DFT results

Compound	Symmetry	Case	Method	Cell volume per atom [Å³/atom]	measured
Mn	R-3m	at 15 GPa	GGA-PBEsol	9.9	Mn (I-43m) at ambient pressure: volume = 12.21 Å³/atom (298 K, diffraction)
Hf2TiS2Se4	P3m1	-	rVV10	23.7	-